First-principles data

At the GGA-PBE level, a C substitutional on N (next to 6 Al) in cubic Al3InN4 (space group Pm-3m) (12.5% C) (remark: doubtful: the moment doesn't fit the electron count, so bands are partly filled on this k-mesh) shows a calculated largest eigenvalue gap in the neighborhood of the Fermi level of 2.313 eV and a calculated HOMO-LUMO gap of 0.000 eV. According to HSE06@PBE, a neutral vacancy on the F sublattice in hexagonal FH4P (space group P6_3mc) (36-atom cell) has a calculated largest eigenvalue gap in the neighborhood of the Fermi level of 2.823 eV, a calculated HOMO-LUMO gap of 2.230 eV, a net spin magnetization integrated over the cell of 1 μ_B and a highest spin moment of any atom of 0.160 μ_B. According to HSE06@PBE, a neutral vacancy on the O sublattice in cubic AlCsO2 (space group Fd-3m) (32-atom cell) has a calculated largest eigenvalue gap in the neighborhood of the Fermi level of 4.189 eV and a calculated HOMO-LUMO gap of 4.189 eV. According to r²SCAN, a F substitutional on O (next to 1 W) in tetragonal MoO6W (space group P4cc) (1 in 24) has a calculated largest eigenvalue gap in the neighborhood of the Fermi level of 0.974 eV and a calculated HOMO-LUMO gap of 0.000 eV. According to GGA-PBE, a neutral Ga-on-Sc antisite in ScGa3O6 (space group R3) (40-atom cell) has a calculated largest eigenvalue gap in the neighborhood of the Fermi level of 2.748 eV and a calculated HOMO-LUMO gap of 2.748 eV. According to r2SCAN+D3(BJ), Al substituting for Si in TiSiO4 (space group P-6m2) (1 in 6) has a calculated largest eigenvalue gap in the neighborhood of the Fermi level of 4.238 eV and a calculated HOMO-LUMO gap of 0.000 eV. At the GGA-PBE level, a Sn substitutional on Ga in rhombohedral GaInO3 (space group R-3) (1 in 8) shows a calculated largest eigenvalue gap in the neighborhood of the Fermi level of 1.184 eV and a calculated HOMO-LUMO gap of 0.000 eV. In the lab, undoped GaInO3 (β-Ga2O3 type, C2/m) shows a band gap of 3.3 eV (approximate). At the GGA-PBEsol level, orthorhombic HfO8Ti3 (space group Cmmm) shows a calculated largest eigenvalue gap in the neighborhood of the Fermi level of 1.907 eV and a calculated HOMO-LUMO gap of 1.907 eV. At the HSEsol level, a neutral Zn-on-Mo antisite defect in double perovskite Ba2MoO6Zn (40-atom cell) shows a calculated largest eigenvalue gap in the neighborhood of the Fermi level of 2.807 eV and a calculated HOMO-LUMO gap of 0.000 eV. According to BLYP, a neutral Al-on-Nb antisite defect in tetragonal AlNbO4 (space group I-4m2) (30-atom cell) has a calculated largest eigenvalue gap in the neighborhood of the Fermi level of 2.082 eV and a calculated HOMO-LUMO gap of 0.388 eV. According to PBEsol+D3, a neutral Se-on-S antisite defect (site 2 of 2) in monoclinic SSe (space group C2) (24-atom cell) (remark: doubtful: it relaxed to a cell whose proportions differ from the given one's by over 8%) has a calculated largest eigenvalue gap in the neighborhood of the Fermi level of 0.505 eV and a calculated HOMO-LUMO gap of 0.505 eV. At the PBE0 level, a P substitutional on C (next to 1 Hf and 3 Si) in trigonal C2HfSi (space group P3m1) (8.33% P) (remark: doubtful: the moment doesn't fit the electron count, so bands are partly filled on this k-mesh) shows a calculated largest eigenvalue gap in the neighborhood of the Fermi level of 1.730 eV, a calculated HOMO-LUMO gap of 0.000 eV, a net spin magnetization integrated over the cell of 0.556 μ_B and a highest spin moment of any atom of 0.111 μ_B. According to PBE0, a neutral vacancy on the N sublattice in CuAu-ordered AlGaN2 (space group P-4m2) (32-atom cell) (remark: doubtful: the moment doesn't fit the electron count, so bands are partly filled on this k-mesh) has a calculated largest eigenvalue gap in the neighborhood of the Fermi level of 2.721 eV, a calculated HOMO-LUMO gap of 0.000 eV, a net spin magnetization integrated over the cell of 0.750 μ_B and a highest spin moment of any atom of 0.119 μ_B. At the LDA level, MgZnO2 (space group P3m1) shows a calculated largest eigenvalue gap in the neighborhood of the Fermi level of 1.495 eV and a calculated HOMO-LUMO gap of 1.495 eV. Experiment gives MgZnO2 (alloy, P63mc) a band gap of 4.5 eV (film). At the GGA-PBE level, a neutral W-on-Mo antisite defect in hexagonal MoS4W (space group P-6m2) (24-atom cell) shows a calculated largest eigenvalue gap in the neighborhood of the Fermi level of 0.792 eV and a calculated HOMO-LUMO gap of 0.792 eV. Experiment gives undoped MoS4W (alloy, P63/mmc) a band gap of 1.4 eV (photoluminescence at ambient conditions). According to PBE0, hexagonal Ga2SSe (space group P-6m2) has a calculated largest eigenvalue gap in the neighborhood of the Fermi level of 2.615 eV and a calculated HOMO-LUMO gap of 2.615 eV. According to r²SCAN, a P substitutional on As (site 1 of 8) in monoclinic As4Ga3In (space group Cm) (1 in 24) has a calculated largest eigenvalue gap in the neighborhood of the Fermi level of 0.407 eV and a calculated HOMO-LUMO gap of 0.407 eV. When In0.25Ga0.75As (alloy, F-43m) is measured, the band gap is 1.18 eV (film, strained on GaAs, optical measurement). According to GGA-PBE, a neutral vacancy on the Sc sublattice in hexagonal S2ScTl (space group P6_3/mmc) (under +1% of biaxial strain in the (0001) plane, 32-atom cell) has a calculated largest eigenvalue gap in the neighborhood of the Fermi level of 0.828 eV and a calculated HOMO-LUMO gap of 0.000 eV. In experiments on undoped S2ScTl (P63/mmc), the band gap is 1.51 eV (optical). According to HSE, rhombohedral AuCu3OS (space group R3m) has a calculated largest eigenvalue gap in the neighborhood of the Fermi level of 2.459 eV and a calculated HOMO-LUMO gap of 2.459 eV. At the GGA-PBEsol level, a Ge substitutional on Sb in orthorhombic AsMg2Na2Sb (space group Pmma) (1 in 4) shows a calculated largest eigenvalue gap in the neighborhood of the Fermi level of 0.822 eV and a calculated HOMO-LUMO gap of 0.000 eV. According to r²SCAN, orthorhombic O5Ta2 (space group Pbam) has a calculated largest eigenvalue gap in the neighborhood of the Fermi level of 3.435 eV and a calculated HOMO-LUMO gap of 3.435 eV. Experiment gives O5Ta2 (phase not stated) a band gap of 3.85 eV (crystalline). At the PBE0 level, trigonal C2SiTi (space group P3m1) (under +2% of biaxial strain in the (0001) plane (on the ordered crystal's own axes)) shows a calculated largest eigenvalue gap in the neighborhood of the Fermi level of 2.723 eV and a calculated HOMO-LUMO gap of 2.723 eV. At the LDA level, N substituting for O (site 1 of 8) in HfZrTi2O8 (space group Pm) (6.25% N) shows a calculated largest eigenvalue gap in the neighborhood of the Fermi level of 1.817 eV and a calculated HOMO-LUMO gap of 0.367 eV. According to PBEsol0, a neutral vacancy on the C sublattice (site 3 of 4) in rhombohedral C6Si5Sn (space group R3) (24-atom cell) has a calculated largest eigenvalue gap in the neighborhood of the Fermi level of 1.706 eV and a calculated HOMO-LUMO gap of 0.000 eV. At the LDA level, a F substitutional on O in orthorhombic O2Zr (space group Ccce) (under +1.5% of biaxial strain in the (110) plane, 25% F) shows a calculated largest eigenvalue gap in the neighborhood of the Fermi level of 3.680 eV and a calculated HOMO-LUMO gap of 0.000 eV. Measurements on undoped O2Zr (phase not stated) find a band gap of 5.8 eV (indirect). According to mBJ, Ge substituting for Al (site 1 of 3) in YAl3O6 (space group R3) (16.7% Ge) (remark: doubtful) has a calculated largest eigenvalue gap in the neighborhood of the Fermi level of 2.368 eV. According to GGA-PBEsol, a La substitutional on Ca in cubic CaFH (space group F-43m) (1 in 8) has a calculated largest eigenvalue gap in the neighborhood of the Fermi level of 3.614 eV and a calculated HOMO-LUMO gap of 0.000 eV. According to GGA-PBE, In2Ga3N5 (space group C2) has a calculated largest eigenvalue gap in the neighborhood of the Fermi level of 0.690 eV and a calculated HOMO-LUMO gap of 0.690 eV. Measurements on In2Ga3N5 (alloy, P63mc) find a band gap of 2.05 eV (film, optical transmission). According to HSE, a Zn substitutional on Ga (site 3 of 3) in monoclinic AlGa3N3P (space group Cm) (5.56% Zn) has a calculated largest eigenvalue gap in the neighborhood of the Fermi level of 0.366 eV and a calculated HOMO-LUMO gap of 0.000 eV. At the GGA-PBEsol level, tetragonal O3SrTi (space group I4/mcm) shows a calculated largest eigenvalue gap in the neighborhood of the Fermi level of 1.925 eV and a calculated HOMO-LUMO gap of 1.925 eV. As measured, it has a band gap of 3.26 eV (perovskite, single crystal, 3 K, optical absorption). At the HSE06@PBE level, trigonal Al5InN6 (space group P3m1) shows a calculated largest eigenvalue gap in the neighborhood of the Fermi level of 2.638 eV and a calculated HOMO-LUMO gap of 2.638 eV. According to r2SCAN+D3(BJ), hexagonal AlSe (space group P-6m2) has a calculated largest eigenvalue gap in the neighborhood of the Fermi level of 1.536 eV and a calculated HOMO-LUMO gap of 1.536 eV.